First-principles data

According to LDA, L1₁-ordered PtCu has an elastic constant C13 of 156.8 GPa, an elastic constant C33 of 389.9 GPa, an elastic constant C44 of 64.46 GPa, a polycrystalline Poisson's ratio ν (Hill average) of 0.333, a longitudinal sound velocity vl (polycrystalline) of 4.813 km s⁻¹ and a vt (polycrystal) of 2.410 km s⁻¹.

At the r2SCAN level, NaSbS2 (space group C2/m) (-1.5% biaxial strain in the (001) plane) shows a volume per atom of 22.8 Å³ per atom. Experiment gives unstrained NaSbS2 (P-1) a volume of 23.95 Å³/atom (diffraction).

At the PBEsol level, Ti4RuAu (space group P4/mmm) (uniaxially strained by +3.6% along [001], zero transverse strain) shows a reflectance R at λ = 589 nm of 60.80 %, a real part of the complex refractive index at 589 nm of 3.620, an extinction coefficient κ (λ = 589 nm) of 3.949, a real part of the complex refractive index at 193 nm of 1.107 and an extinction coefficient κ (λ = 193 nm) of 2.353.

According to PBEsol, Sr2Co2CP2 (space group C2/m) has a DOS near EF (about ±0.2 eV) of 0.625 states/eV per atom.

According to PBEsol, FePtNi3 (space group Cmcm) has a magnetization M of 1.04 μB/atom.

According to r2SCAN, TaRu (space group P4/mmm) (-1.5% uniaxial strain along [001]) has an average transverse strain of 0.519 %.

According to PET-OMat-S (machine-learned potential), Mg4La4Zn3CdIn4 (space group P-43m) has a B0 of 50 GPa.

At the r2SCAN level, CV2 (space group P-3m1) (remark: doubtful: the average over energy may be far from the value at the Fermi level itself, and can even change the other way) shows a DOS near EF (about ±0.2 eV) of 0.418 states/eV per atom.